{"compound": "CdMnCl4", "space_group": "C2/m", "system": "2D form, thickness 1 layer", "method": "rev-vdW-DF2", "ionization energy [eV]": 6.6}
{"compound": "ordered Bi2S1.5Te1.5", "space_group": "C2/m", "system": "2D form, thickness of 2 layers", "method": "r2SCAN+D4", "ionization energy [eV]": 5.2}
{"compound": "TlF-I", "system": "2D form, thickness 1 layer", "method": "HSE06@PBE", "ionization energy [eV]": 6.6}
{"compound": "1T-SnS2", "system": "2D form, thickness 1 layer", "expt.": "SnS2 (P-3m1): ionisation energy 6.44 eV (single crystal, 300 K, slight surface contamination, possible band bending, XPS)", "method": "optB86b-vdW", "ionization energy [eV]": 6.9}
{"compound": "diamond (C)", "system": "(110)-oriented surface, H-capped slab of thickness 3.8 Å", "method": "r2SCAN", "ionization energy [eV]": 3.9}
{"compound": "TiSiC2 (11-20)", "space_group": "P3m1", "system": "thickness t = 8.0 Å", "method": "PBE", "ionization energy [eV]": 4.4}
{"compound": "AgBi2S3Br (010)", "space_group": "P21/m", "system": "thickness t = 8.0 Å", "method": "HSE06@PBE", "ionization energy [eV]": 5.9}
{"compound": "BiCuSeO (100)", "space_group": "P4/nmm", "system": "thickness t = 7.9 Å", "method": "HSEsol", "ionization energy [eV]": 4.9}
{"compound": "PbSnSSe (11-20)", "space_group": "R3m", "system": "thickness t = 6.4 Å", "method": "PBE", "ionization energy [eV]": 4.4}
{"compound": "BaGa2As2", "space_group": "P21/c", "system": "(010) surface, 5.1 Å film", "method": "PBE0@PBE", "ionization energy [eV]": 4.1}
{"compound": "MgFeClI2Br", "system": "2D form", "method": "r2SCAN", "remark": "doubtful", "ionization energy [eV]": 5.5}
{"compound": "TiGeO4 (010)", "space_group": "Cmmm", "system": "thickness t = 9.6 Å", "method": "PBE", "ionization energy [eV]": 7.4}
{"compound": "AgTlSe2 (11-20)", "space_group": "R3m", "system": "thickness t = 4.3 Å", "method": "PBEsol", "ionization energy [eV]": 5.6}
{"compound": "InAlO3 (10-10)", "space_group": "P63/mmc", "system": "thickness t = 8.5 Å", "method": "PBEsol+D3", "ionization energy [eV]": 5.9}
{"compound": "NaBiS2 (11-20)", "space_group": "R-3m", "system": "thickness t = 4.0 Å", "method": "r2SCAN", "ionization energy [eV]": 5.1}
{"compound": "orthorhombic BaH2 (001)", "system": "thickness t = 7.8 Å", "method": "PBE", "ionization energy [eV]": 3.7}
{"compound": "rutile TiO2 (100)", "system": "thickness t = 6.9 Å", "expt.": "TiO2 (P42/mnm): ionisation energy 7.67 eV (single crystal, (110) face, UPS work function plus XPS valence-band edge)", "method": "PBEsol", "ionization energy [eV]": 7.8}
{"compound": "orthorhombic GeS", "space_group": "Pnma", "system": "sheet, 1 layer", "expt.": "GeS (orthorhombic layered, Pnma): ionisation energy 5.74 eV (XPS)", "method": "HSE06@PBE", "ionization energy [eV]": 5.3}
{"compound": "AlBAsSb", "space_group": "R3m", "system": "(11-20) surface, 5.8 Å film", "method": "LDA", "ionization energy [eV]": 4.3}
{"compound": "cubic AlP (110)", "system": "thickness t = 11.7 Å", "method": "r2SCAN", "ionization energy [eV]": 6.0}
{"compound": "Ga2AlN3", "space_group": "P3m1", "system": "(11-20) surface, 4.7 Å film", "method": "LDA", "ionization energy [eV]": 5.6}
{"compound": "B2NP (11-20)", "space_group": "R3m", "system": "thickness t = 8.7 Å", "method": "revPBE", "ionization energy [eV]": 4.8}
{"compound": "NaBiO2", "space_group": "C2/c", "system": "(001) surface, 9.6 Å film", "method": "revPBE", "ionization energy [eV]": 4.2}
{"compound": "delafossite AgRhO2", "space_group": "R-3m", "system": "(11-20) surface, 9.3 Å film", "method": "PBE", "ionization energy [eV]": 4.5}